Relaxed structures from a DFT study of S on Te's site in Bi2Te3 (R-3m)

They can include metastable forms and reference structures, such as a clean host or a free molecule. Learned potentials proposed many of the starting structures, and made any amorphous part.

A periodic cell (Bi20STe29), relaxed in r2SCAN+rVV10:
50
Lattice="-10.9873 3.8061 0 -2.1975 6.3435 -10.4599 -2.1975 -8.8809 -10.4599" pbc="T T T"
Bi -13.281 0.035 -18.972
Bi -8.815 -0.014 -18.882
Te -11.114 -1.258 -17.216
Te -6.61 -1.319 -17.178
Te -13.235 2.489 -17.153
Te -8.813 2.482 -17.122
Te -4.383 -2.478 -14.271
Te -10.968 1.322 -14.268
Te -6.581 1.296 -14.266
Te -13.167 -2.508 -14.234
Te -8.862 -2.548 -14.167
Te -13.171 5.219 -14.191
Bi -6.592 -3.791 -12.512
Bi -13.187 0.032 -12.529
Bi -8.796 0.011 -12.509
Bi -4.394 0.025 -12.515
Bi -10.985 3.837 -12.521
Bi -6.583 3.813 -12.533
Bi -11.074 -3.838 -12.413
Bi -13.178 7.71 -12.425
S -13.176 -5.057 -10.466
Te -8.791 -5.062 -10.459
Te -4.398 -5.067 -10.463
Te -10.991 -1.257 -10.461
Te -6.597 -1.274 -10.463
Te -2.198 -1.269 -10.466
Te -8.784 2.543 -10.467
Te -4.388 2.529 -10.476
Te -10.986 6.338 -10.469
Te -6.592 6.332 -10.464
Bi -2.209 -6.46 -8.528
Bi -4.325 5.105 -8.51
Bi -8.795 -2.551 -8.397
Bi -4.393 -2.574 -8.404
Bi -10.991 1.243 -8.413
Bi -2.196 1.243 -8.392
Bi -6.587 1.25 -8.419
Bi -8.795 5.063 -8.424
Te -6.524 3.818 -6.766
Te -2.209 -3.956 -6.743
Te -4.413 -0.053 -6.659
Te -8.8 -0.023 -6.663
Te -11.002 3.749 -6.658
Te -2.216 3.775 -6.693
Te -6.568 -1.217 -3.808
Te -2.152 -1.219 -3.783
Te -8.768 2.588 -3.755
Te -4.271 2.53 -3.716
Bi -6.572 1.28 -2.055
Bi -2.104 1.236 -1.96

A periodic cell (Bi20STe29, charge +2), relaxed in r2SCAN+rVV10:
50
Lattice="-10.9873 3.8061 0 -2.1975 6.3435 -10.4599 -2.1975 -8.8809 -10.4599" pbc="T T T"
Bi -8.718 0.042 -18.918
Bi -13.131 -0.048 -18.762
Te -10.957 -1.27 -17.166
Te -6.641 -1.31 -17.061
Te -13.219 2.515 -17.07
Te -13.006 -2.399 -14.387
Te -4.364 -2.44 -14.273
Te -6.587 1.275 -14.275
Te -10.937 1.386 -14.274
Te -8.777 -2.474 -14.237
Te -13.183 5.25 -14.142
Bi -10.904 -3.723 -12.584
Bi -13.14 0.091 -12.56
Bi -6.552 3.798 -12.61
Bi -6.536 -3.755 -12.485
Bi -4.408 0.035 -12.456
Bi -8.805 0.076 -12.497
Bi -10.944 3.89 -12.479
Bi -13.279 7.661 -12.372
Te -8.775 -5.085 -10.48
Te -4.351 -5.061 -10.53
Te -11.017 -1.303 -10.468
Te -6.614 -1.285 -10.454
Te -13.157 2.554 -10.475
Te -8.733 2.57 -10.468
Te -6.012 6.341 -10.511
Te -4.437 2.506 -10.389
S -3.536 6.323 -10.414
Te -10.949 6.374 -10.429
Bi -4.398 -2.57 -8.468
Bi -10.957 1.186 -8.464
Bi -2.245 -6.403 -8.382
Bi -8.819 -2.587 -8.41
Bi -2.193 1.218 -8.434
Bi -6.605 1.177 -8.346
Bi -8.791 4.962 -8.35
Bi -4.388 4.879 -8.052
Te -2.199 -3.926 -6.726
Te -6.594 -3.847 -6.687
Te -10.965 3.724 -6.699
Te -8.84 -0.092 -6.647
Te -4.377 -0.094 -6.647
Te -6.734 3.637 -6.533
Te -2.105 3.665 -6.516
Te -4.416 2.693 -3.952
Te -2.122 -1.255 -3.89
Te -6.545 -1.216 -3.838
Te -8.799 2.53 -3.722
Bi -2.135 1.432 -2.418
Bi -6.564 1.345 -2.156

A periodic cell (Bi20STe29, charge -2), relaxed in r2SCAN+rVV10:
50
Lattice="-10.9873 3.8061 0 -2.1975 6.3435 -10.4599 -2.1975 -8.8809 -10.4599" pbc="T T T"
S -4.306 -2.442 -20.306
Bi -8.787 -0.043 -18.832
Bi -13.276 0.071 -18.815
Te -10.988 -1.331 -17.119
Te -8.791 2.473 -17.102
Te -6.624 -1.341 -17.038
Te -13.148 2.499 -16.987
Te -6.614 1.269 -14.261
Te -13.202 5.119 -14.284
Te -13.113 -2.551 -14.239
Te -4.379 -2.573 -14.213
Te -10.962 1.265 -14.202
Te -8.787 -2.572 -14.093
Bi -4.343 0.046 -12.564
Bi -6.644 3.806 -12.569
Bi -11.071 3.901 -12.564
Bi -11.01 -3.837 -12.453
Bi -13.193 -0.034 -12.463
Bi -13.369 8.145 -12.531
Bi -6.546 -3.923 -12.434
Bi -8.793 -0.012 -12.433
Te -2.211 -1.27 -10.472
Te -8.817 2.573 -10.506
Te -4.392 2.599 -10.522
Te -6.523 6.341 -10.511
Te -11.092 6.442 -10.502
Te -4.326 -5.187 -10.412
Te -8.799 -5.117 -10.39
Te -10.999 -1.304 -10.398
Te -6.588 -1.289 -10.415
Bi -6.596 1.328 -8.469
Bi -2.207 1.294 -8.457
Bi -8.794 5.141 -8.522
Bi -4.376 -2.614 -8.43
Bi -8.761 -2.531 -8.377
Bi -11.018 1.265 -8.379
Bi -4.293 5.126 -8.429
Bi -2.16 -6.497 -8.31
Te -6.624 3.838 -6.767
Te -8.803 -0.002 -6.664
Te -4.453 -0.014 -6.725
Te -10.993 3.822 -6.717
Te -2.206 -3.802 -6.613
Te -2.242 3.734 -6.612
Te -2.314 -1.296 -4.079
Te -6.627 -1.196 -3.835
Te -8.793 2.616 -3.799
Te -4.4 2.575 -3.767
Bi -6.562 1.317 -2.073
Bi -1.802 0.825 -2.035

A periodic cell (Bi20STe29), relaxed in r2SCAN+rVV10:
50
Lattice="-10.9873 3.8061 0 -2.1975 6.3435 -10.4599 -2.1975 -8.8809 -10.4599" pbc="T T T"
Bi -13.187 -0.025 -18.89
Bi -8.789 -0.049 -18.86
Te -11.012 -1.318 -17.122
Te -6.577 -1.34 -17.124
Te -13.225 2.482 -17.133
Te -8.823 2.485 -17.114
Te -13.182 -2.466 -14.275
Te -8.737 -2.481 -14.275
Te -11.011 1.315 -14.264
Te -6.562 1.274 -14.267
Te -13.179 5.077 -14.27
S -4.381 -2.502 -13.837
Bi -10.975 -3.771 -12.542
Bi -6.504 -3.74 -12.52
Bi -4.392 -0.075 -12.496
Bi -8.808 0.019 -12.536
Bi -13.276 0.073 -12.512
Bi -10.979 3.825 -12.529
Bi -6.585 3.797 -12.535
Bi -13.179 7.613 -12.542
Te -8.757 -5.067 -10.502
Te -4.407 -5.087 -10.452
Te -11.02 -1.245 -10.49
Te -8.787 2.536 -10.463
Te -4.378 2.492 -10.499
Te -6.591 6.337 -10.476
Te -10.973 6.351 -10.479
Te -6.615 -1.251 -10.446
Te -13.179 2.55 -10.436
Bi -2.193 -6.371 -8.43
Bi -8.808 -2.565 -8.387
Bi -4.405 -2.559 -8.393
Bi -10.987 1.243 -8.401
Bi -6.597 1.257 -8.404
Bi -2.198 1.27 -8.39
Bi -8.791 5.05 -8.418
Bi -4.393 5.054 -8.426
Te -2.22 -3.864 -6.664
Te -8.809 -0.049 -6.653
Te -4.413 -0.038 -6.653
Te -11.004 3.763 -6.657
Te -6.603 3.771 -6.663
Te -2.213 3.809 -6.646
Te -6.569 -1.233 -3.814
Te -2.177 -1.232 -3.821
Te -8.764 2.587 -3.821
Te -4.346 2.619 -3.823
Bi -6.574 1.305 -2.077
Bi -2.19 1.285 -2.084
Te -10.975 3.798 -0.031

A periodic cell (Bi20STe29, charge +2), relaxed in r2SCAN+rVV10:
50
Lattice="-10.9873 3.8061 0 -2.1975 6.3435 -10.4599 -2.1975 -8.8809 -10.4599" pbc="T T T"
Te -15.366 1.26 -20.896
Bi -8.779 -0.012 -18.887
Bi -13.146 0.099 -18.719
Te -10.955 -1.298 -17.102
Te -6.599 -1.212 -17.059
Te -13.174 2.618 -17.13
Te -4.387 -4.676 -16.527
S -4.401 -3.146 -14.633
Te -13.119 -2.616 -14.309
Te -8.783 -2.505 -14.278
Te -11.003 1.314 -14.292
Te -6.567 1.35 -14.262
Te -13.172 5.15 -14.269
Bi -13.239 -0.129 -12.753
Bi -6.59 -3.916 -12.662
Bi -6.633 3.857 -12.551
Bi -10.951 -3.82 -12.477
Bi -8.797 0.024 -12.543
Bi -10.988 3.856 -12.516
Bi -13.139 7.668 -12.548
Bi -4.419 0.255 -12.402
Te -11.093 -1.167 -10.567
Te -8.742 -5.064 -10.494
Te -4.396 -5.052 -10.487
Te -6.583 -1.232 -10.485
Te -8.794 2.548 -10.47
Te -4.404 2.53 -10.544
Te -2.194 -1.239 -10.389
Te -11.008 6.338 -10.445
Te -6.524 6.293 -10.394
Bi -2.193 -6.301 -8.478
Bi -2.18 1.021 -8.515
Bi -4.441 -2.585 -8.393
Bi -8.75 -2.486 -8.383
Bi -10.965 1.23 -8.395
Bi -6.608 1.224 -8.431
Bi -8.789 5.055 -8.4
Bi -4.386 5.204 -8.187
Te -6.649 -3.842 -6.669
Te -2.226 -3.846 -6.662
Te -4.414 -0.052 -6.672
Te -11.014 3.745 -6.667
Te -8.796 -0.019 -6.623
Te -6.607 3.772 -6.643
Te -6.604 -1.231 -3.843
Te -2.174 -1.214 -3.816
Te -4.429 2.459 -3.774
Te -8.729 2.588 -3.79
Bi -6.641 1.215 -2.029
Bi -2.185 1.219 -2.001

A periodic cell (Bi20STe29, charge -2), relaxed in r2SCAN+rVV10 with forces of up to 0.10 eV/Å left:
50
Lattice="-10.9873 3.8061 0 -2.1975 6.3435 -10.4599 -2.1975 -8.8809 -10.4599" pbc="T T T"
Bi -8.768 -0.036 -18.88
Bi -13.2 0.012 -18.836
Te -6.589 -1.34 -17.183
Te -13.2 2.534 -17.165
Te -11.007 -1.291 -17.116
S -4.475 -2.996 -14.317
Te -8.754 -2.473 -14.319
Te -11.008 1.324 -14.303
Te -13.17 -2.445 -14.24
Te -6.507 1.244 -14.247
Te -13.185 5.093 -14.245
Te -8.763 5.098 -14.237
Bi -6.462 -3.809 -12.727
Bi -4.316 -0.118 -12.572
Bi -8.792 0.021 -12.559
Bi -13.437 0.241 -12.649
Bi -10.976 -3.745 -12.519
Bi -11.007 3.814 -12.515
Bi -6.555 3.782 -12.511
Bi -13.169 7.632 -12.516
Te -2.205 -8.862 -10.47
Te -8.788 -5.08 -10.494
Te -4.407 -5.046 -10.501
Te -11.036 -1.209 -10.498
Te -6.568 -1.221 -10.494
Te -4.367 2.44 -10.509
Te -8.785 2.542 -10.468
Te -10.994 6.327 -10.453
Te -6.566 6.32 -10.458
Te -2.192 -1.177 -10.393
Bi -2.215 -6.368 -8.461
Bi -8.813 -2.513 -8.489
Bi -4.406 -2.544 -8.417
Bi -6.574 1.244 -8.45
Bi -11.017 1.276 -8.415
Bi -4.341 4.901 -8.428
Bi -8.78 5.058 -8.392
Bi -2.224 1.343 -8.348
Te -6.616 -3.825 -6.703
Te -2.234 -3.827 -6.678
Te -8.811 -0.035 -6.696
Te -4.413 -0.023 -6.677
Te -11.016 3.798 -6.654
Te -6.611 3.785 -6.64
Te -2.2 3.915 -6.462
Te -2.157 -1.235 -3.794
Te -4.401 2.518 -3.845
Te -8.773 2.586 -3.779
Bi -2.175 1.31 -2.064
Bi -6.588 1.27 -2.004

A periodic cell (Bi38STe56), relaxed in r2SCAN+rVV10:
95
Lattice="-4.3949 10.1496 -10.4599 -15.3822 3.8061 0 -4.3949 12.687 10.4599" pbc="T T T"
Bi -17.585 12.684 -8.432
Bi -13.186 12.677 -8.433
Bi -8.782 12.678 -8.405
Te -4.392 7.65 -6.695
Te -15.387 11.406 -6.718
Te -10.992 11.417 -6.705
Te -6.568 11.408 -6.69
Te -17.595 15.212 -6.706
Te -13.21 15.214 -6.707
Te -8.802 15.221 -6.693
Te -10.974 6.354 -3.766
Te -6.565 6.379 -3.758
Te -17.605 10.184 -3.758
Te -13.189 10.16 -3.763
Te -8.754 10.16 -3.756
Te -6.582 13.918 -3.758
Te -15.427 13.96 -3.756
Te -10.996 13.956 -3.759
Te -17.6 17.719 -3.758
Te -13.192 17.759 -3.759
Te -8.79 17.754 -3.761
S -4.402 10.149 -3.343
Bi -13.177 5.085 -2.052
Bi -8.769 5.095 -2.052
Bi -15.396 8.905 -2.052
Bi -10.972 8.897 -2.054
Bi -6.587 16.473 -2.051
Bi -17.587 20.274 -2.052
Bi -4.393 5.08 -2.048
Bi -6.511 8.934 -2.027
Bi -17.675 12.742 -2.032
Bi -13.211 12.698 -2.048
Bi -8.795 12.694 -2.046
Bi -19.782 16.395 -2.028
Bi -15.387 16.494 -2.047
Bi -10.989 16.496 -2.04
Bi -13.185 20.301 -2.039
Bi -8.786 20.298 -2.049
Te -10.974 3.811 -0.018
Te -6.588 3.803 0.005
Te -2.199 3.809 0
Te -13.189 7.627 -0.021
Te -8.763 7.637 -0.022
Te -4.402 7.601 0.027
Te -15.434 11.445 -0.021
Te -11.005 11.429 -0.004
Te -6.611 11.427 0.028
Te -17.58 15.229 0.028
Te -13.194 15.226 0.004
Te -8.796 15.238 0.011
Te -19.783 18.977 -0.024
Te -15.388 19.03 0.002
Te -10.986 19.032 -0.002
Te -21.973 22.822 -0.015
Te -17.581 22.821 -0.013
Te -13.185 22.84 -0.003
Bi -15.388 6.337 2.034
Bi -11.008 6.335 2.032
Bi -8.814 10.146 2.049
Bi -13.203 10.153 2.025
Bi -10.997 13.961 2.043
Bi -13.191 17.764 2.04
Bi -19.784 21.56 2.028
Bi -15.383 21.565 2.036
Bi -10.986 21.571 2.038
Bi -6.611 6.333 2.051
Bi -17.584 10.141 2.053
Bi -4.408 10.148 2.063
Bi -15.388 13.951 2.054
Bi -6.605 13.965 2.055
Bi -17.587 17.768 2.054
Bi -8.796 17.778 2.055
Te -15.384 8.875 3.758
Te -11.019 8.878 3.75
Te -6.617 8.878 3.767
Te -17.587 12.683 3.771
Te -13.191 12.683 3.761
Te -8.804 12.689 3.765
Te -19.786 16.502 3.771
Te -15.384 16.499 3.764
Te -10.992 16.503 3.763
Te -6.595 16.506 3.767
Te -17.584 20.309 3.759
Te -13.183 20.306 3.758
Te -15.382 11.409 6.697
Te -10.991 11.41 6.702
Te -6.595 11.417 6.701
Te -17.577 15.225 6.695
Te -13.178 15.23 6.699
Te -8.789 15.227 6.696
Te -19.777 19.041 6.699
Bi -15.378 13.956 8.41
Bi -10.985 13.957 8.414
Bi -6.589 13.963 8.414
Te -19.772 16.496 10.447

A periodic cell (Bi20STe29), relaxed in HSE06:
50
Lattice="-10.9873 3.8061 0 -2.1975 6.3435 -10.4599 -2.1975 -8.8809 -10.4599" pbc="T T T"
Bi -13.185 -0.027 -18.895
Bi -8.801 -0.042 -18.871
Te -11.011 -1.318 -17.152
Te -6.603 -1.338 -17.18
Te -13.202 2.494 -17.185
Te -13.176 -2.464 -14.237
Te -8.742 -2.484 -14.247
Te -11.005 1.319 -14.239
Te -6.567 1.283 -14.235
Te -13.181 5.081 -14.236
Te -8.765 5.112 -14.241
S -4.385 -2.503 -13.769
Bi -10.974 -3.771 -12.533
Bi -6.515 -3.743 -12.508
Bi -4.398 -0.058 -12.48
Bi -8.81 0.017 -12.533
Bi -13.266 0.074 -12.498
Bi -10.981 3.827 -12.527
Bi -6.585 3.801 -12.529
Bi -13.179 7.616 -12.537
Te -8.763 -5.07 -10.501
Te -4.407 -5.085 -10.453
Te -11.02 -1.248 -10.486
Te -8.787 2.534 -10.463
Te -4.378 2.495 -10.495
Te -6.589 6.338 -10.473
Te -10.973 6.352 -10.478
Te -6.612 -1.25 -10.449
Te -2.195 -1.257 -10.437
Bi -2.192 -6.374 -8.433
Bi -8.796 -2.562 -8.398
Bi -4.405 -2.56 -8.397
Bi -10.988 1.242 -8.408
Bi -6.594 1.253 -8.41
Bi -2.197 1.256 -8.4
Bi -8.791 5.049 -8.423
Bi -4.389 5.051 -8.43
Te -6.63 -3.857 -6.684
Te -2.22 -3.866 -6.693
Te -8.81 -0.052 -6.684
Te -4.411 -0.04 -6.683
Te -11.004 3.761 -6.69
Te -6.602 3.77 -6.698
Te -2.209 3.782 -6.699
Te -2.176 -1.233 -3.791
Te -8.76 2.59 -3.787
Te -4.345 2.618 -3.792
Bi -6.573 1.308 -2.068
Bi -2.189 1.286 -2.081
Te -10.973 3.798 -0.031

A periodic cell (Bi20STe29, charge +2), relaxed in HSE06 with forces of up to 0.21 eV/Å left:
50
Lattice="-10.9873 3.8061 0 -2.1975 6.3435 -10.4599 -2.1975 -8.8809 -10.4599" pbc="T T T"
Te -15.366 1.26 -20.898
Bi -8.783 -0.006 -18.894
Bi -13.134 0.106 -18.717
Te -13.154 2.62 -17.171
Te -10.947 -1.294 -17.123
Te -6.616 -1.219 -17.099
Te -4.386 -4.651 -16.534
S -4.408 -3.187 -14.596
Te -13.126 -2.616 -14.287
Te -8.792 -2.509 -14.255
Te -10.995 1.317 -14.265
Te -6.576 1.362 -14.242
Te -13.17 5.163 -14.243
Bi -13.219 -0.148 -12.753
Bi -6.609 -3.93 -12.659
Bi -10.957 -3.812 -12.471
Bi -8.797 0.019 -12.539
Bi -10.988 3.864 -12.515
Bi -6.63 3.858 -12.547
Bi -13.144 7.667 -12.541
Bi -4.428 0.303 -12.392
Te -11.1 -1.166 -10.565
Te -8.746 -5.065 -10.492
Te -4.393 -5.051 -10.482
Te -6.581 -1.228 -10.488
Te -8.795 2.548 -10.47
Te -4.402 2.522 -10.541
Te -2.198 -1.231 -10.391
Te -11.007 6.336 -10.445
Te -6.516 6.295 -10.391
Bi -2.192 -6.305 -8.48
Bi -2.183 0.983 -8.522
Bi -4.442 -2.586 -8.396
Bi -8.741 -2.485 -8.394
Bi -10.963 1.225 -8.396
Bi -6.605 1.219 -8.436
Bi -8.79 5.056 -8.403
Bi -4.394 5.209 -8.187
Te -2.23 -3.854 -6.691
Te -6.654 -3.837 -6.698
Te -4.426 -0.067 -6.691
Te -8.79 -0.031 -6.652
Te -11.012 3.735 -6.695
Te -6.607 3.776 -6.672
Te -6.602 -1.225 -3.818
Te -2.171 -1.208 -3.787
Te -4.417 2.467 -3.761
Te -8.726 2.589 -3.751
Bi -6.635 1.22 -2.028
Bi -2.187 1.22 -1.995

A periodic cell (Bi20STe29, charge -2), relaxed in HSE06:
50
Lattice="-10.9873 3.8061 0 -2.1975 6.3435 -10.4599 -2.1975 -8.8809 -10.4599" pbc="T T T"
Bi -8.77 -0.038 -18.888
Bi -13.196 0.006 -18.838
Te -6.605 -1.335 -17.231
Te -13.171 2.538 -17.22
Te -10.999 -1.287 -17.141
S -4.482 -3.048 -14.279
Te -8.758 -2.473 -14.297
Te -11.009 1.327 -14.268
Te -13.177 -2.437 -14.203
Te -6.501 1.261 -14.198
Te -13.196 5.108 -14.193
Te -8.765 5.106 -14.201
Bi -6.468 -3.816 -12.717
Bi -4.312 -0.116 -12.565
Bi -8.79 0.019 -12.552
Bi -13.439 0.238 -12.638
Bi -10.976 -3.735 -12.508
Bi -11.01 3.817 -12.512
Bi -6.561 3.793 -12.505
Bi -13.166 7.646 -12.51
Te -2.204 -8.854 -10.465
Te -8.796 -5.083 -10.489
Te -4.402 -5.048 -10.491
Te -11.028 -1.212 -10.493
Te -6.568 -1.214 -10.49
Te -4.366 2.444 -10.509
Te -8.786 2.544 -10.468
Te -10.993 6.329 -10.456
Te -6.569 6.326 -10.459
Te -2.195 -1.171 -10.39
Bi -2.21 -6.377 -8.46
Bi -8.8 -2.51 -8.504
Bi -6.576 1.242 -8.456
Bi -4.409 -2.545 -8.42
Bi -11.02 1.269 -8.426
Bi -2.225 1.332 -8.361
Bi -4.342 4.888 -8.44
Bi -8.778 5.06 -8.397
Te -6.621 -3.828 -6.745
Te -2.235 -3.826 -6.713
Te -8.814 -0.039 -6.74
Te -4.415 -0.022 -6.71
Te -11.014 3.787 -6.697
Te -6.614 3.785 -6.67
Te -2.198 3.894 -6.512
Te -2.158 -1.234 -3.761
Te -4.4 2.517 -3.818
Te -8.765 2.595 -3.735
Bi -2.176 1.31 -2.056
Bi -6.585 1.275 -1.997

A periodic cell (Bi20STe29), relaxed in DD-RSH-CAM:
50
Lattice="-10.9873 3.8061 0 -2.1975 6.3435 -10.4599 -2.1975 -8.8809 -10.4599" pbc="T T T"
Bi -13.186 -0.027 -18.883
Bi -8.8 -0.043 -18.859
Te -6.602 -1.343 -17.151
Te -13.206 2.49 -17.156
Te -11.012 -1.321 -17.123
Te -8.83 2.482 -17.115
Te -13.174 -2.46 -14.267
Te -8.737 -2.48 -14.276
Te -11.004 1.322 -14.268
Te -6.564 1.285 -14.264
Te -13.179 5.083 -14.266
S -4.381 -2.498 -13.793
Bi -10.972 -3.77 -12.544
Bi -6.513 -3.743 -12.52
Bi -4.396 -0.06 -12.493
Bi -8.809 0.017 -12.543
Bi -13.265 0.074 -12.511
Bi -10.979 3.827 -12.537
Bi -6.584 3.8 -12.539
Bi -13.177 7.616 -12.548
Te -8.762 -5.069 -10.501
Te -4.407 -5.085 -10.454
Te -11.02 -1.248 -10.486
Te -8.787 2.534 -10.463
Te -4.377 2.495 -10.496
Te -6.589 6.338 -10.473
Te -10.973 6.353 -10.478
Te -6.613 -1.252 -10.449
Te -2.195 -1.257 -10.437
Bi -2.194 -6.373 -8.422
Bi -8.798 -2.562 -8.386
Bi -4.408 -2.561 -8.387
Bi -10.99 1.241 -8.396
Bi -6.595 1.252 -8.399
Bi -2.199 1.258 -8.388
Bi -8.792 5.049 -8.412
Bi -4.391 5.05 -8.42
Te -2.223 -3.869 -6.664
Te -8.813 -0.055 -6.654
Te -4.413 -0.045 -6.654
Te -11.006 3.758 -6.661
Te -6.606 3.765 -6.669
Te -2.213 3.782 -6.669
Te -6.565 -1.226 -3.81
Te -2.174 -1.229 -3.819
Te -8.757 2.594 -3.816
Te -4.343 2.623 -3.822
Bi -6.571 1.308 -2.079
Bi -2.188 1.287 -2.092
Te -10.973 3.798 -0.031

A periodic cell (Bi20STe29, charge +2), relaxed in DD-RSH-CAM:
50
Lattice="-10.9873 3.8061 0 -2.1975 6.3435 -10.4599 -2.1975 -8.8809 -10.4599" pbc="T T T"
Te -15.366 1.259 -20.899
Bi -8.783 -0.008 -18.883
Bi -13.14 0.097 -18.708
Te -10.948 -1.3 -17.093
Te -6.615 -1.226 -17.074
Te -13.159 2.613 -17.144
Te -4.392 -4.673 -16.515
S -4.403 -3.166 -14.624
Te -13.123 -2.61 -14.311
Te -8.789 -2.502 -14.284
Te -10.996 1.322 -14.293
Te -6.568 1.36 -14.267
Te -13.172 5.159 -14.271
Bi -13.224 -0.137 -12.758
Bi -6.603 -3.921 -12.668
Bi -6.629 3.857 -12.558
Bi -13.143 7.666 -12.554
Bi -10.954 -3.811 -12.481
Bi -8.796 0.021 -12.55
Bi -10.987 3.863 -12.524
Bi -4.423 0.287 -12.4
Te -11.097 -1.164 -10.564
Te -8.745 -5.064 -10.493
Te -4.393 -5.05 -10.482
Te -6.584 -1.23 -10.485
Te -8.795 2.548 -10.47
Te -4.402 2.526 -10.545
Te -2.198 -1.234 -10.387
Te -11.006 6.337 -10.448
Te -6.519 6.293 -10.392
Bi -2.193 -6.306 -8.469
Bi -2.187 1.002 -8.512
Bi -4.444 -2.584 -8.384
Bi -8.745 -2.484 -8.381
Bi -10.965 1.226 -8.385
Bi -6.605 1.22 -8.427
Bi -8.79 5.057 -8.393
Bi -4.388 5.199 -8.182
Te -2.232 -3.855 -6.66
Te -6.657 -3.843 -6.67
Te -4.424 -0.064 -6.663
Te -11.018 3.738 -6.67
Te -8.791 -0.031 -6.621
Te -6.608 3.769 -6.644
Te -6.601 -1.222 -3.848
Te -2.169 -1.206 -3.818
Te -4.416 2.472 -3.787
Te -8.724 2.594 -3.778
Bi -6.632 1.219 -2.038
Bi -2.186 1.221 -2.006

A periodic cell (Bi20STe29, charge -2), relaxed in DD-RSH-CAM:
50
Lattice="-10.9873 3.8061 0 -2.1975 6.3435 -10.4599 -2.1975 -8.8809 -10.4599" pbc="T T T"
Bi -8.772 -0.038 -18.876
Bi -13.199 0.001 -18.826
Te -6.606 -1.346 -17.203
Te -13.174 2.533 -17.194
Te -11.002 -1.29 -17.107
S -4.476 -3.026 -14.306
Te -8.753 -2.469 -14.33
Te -11.006 1.328 -14.304
Te -13.175 -2.433 -14.235
Te -6.497 1.257 -14.228
Te -13.198 5.103 -14.22
Te -8.764 5.111 -14.23
Bi -6.465 -3.808 -12.731
Bi -13.435 0.246 -12.651
Bi -4.316 -0.127 -12.571
Bi -8.791 0.018 -12.563
Bi -10.973 -3.733 -12.521
Bi -11.008 3.813 -12.522
Bi -6.56 3.79 -12.517
Bi -13.165 7.643 -12.522
Te -2.204 -8.857 -10.466
Te -8.793 -5.081 -10.49
Te -4.402 -5.047 -10.496
Te -11.032 -1.21 -10.493
Te -6.569 -1.214 -10.489
Te -4.367 2.436 -10.517
Te -8.786 2.544 -10.468
Te -10.994 6.326 -10.457
Te -6.566 6.322 -10.458
Te -2.193 -1.173 -10.387
Bi -8.802 -2.509 -8.492
Bi -2.213 -6.373 -8.448
Bi -4.41 -2.544 -8.41
Bi -6.576 1.244 -8.444
Bi -11.02 1.271 -8.413
Bi -4.343 4.886 -8.426
Bi -8.78 5.061 -8.385
Bi -2.226 1.34 -8.347
Te -6.624 -3.832 -6.714
Te -2.238 -3.829 -6.681
Te -8.815 -0.041 -6.712
Te -4.416 -0.025 -6.682
Te -11.018 3.787 -6.668
Te -6.617 3.782 -6.636
Te -2.206 3.897 -6.467
Te -4.394 2.524 -3.851
Te -2.157 -1.234 -3.793
Te -8.762 2.599 -3.763
Bi -2.176 1.309 -2.07
Bi -6.581 1.276 -2.008
